formula, symmetry, theory, calculated smallest direct gap [eV], lab value
cubic lead hafnium oxide, #221, PBE0, 4.209, "PbHfO3 (perovskite, Pbam): band gap 3.4 eV (optical measurement)"